First-principles data

Sc4TiN4 [R-3m] by DFT (r2SCAN) => calculated band gap 0.0 eV
ilmenite-type ZnSnO3 [R-3] by DD-r2SCANH with spin-orbit coupling => calculated band gap 4.4 eV [observed: optical gap = 3.7 eV (at an unstated temperature, by optical absorption)]
H₃OsZr [Cmcm, no. 63] by hybrid DFT (HSE06) => calculated band gap 0.0 eV
HgSe₄SnTl₂ [I4̄2m, no. 121] by hybrid DFT (HSE06) => calculated band gap 1.3 eV [observed: band gap = 1.26 eV]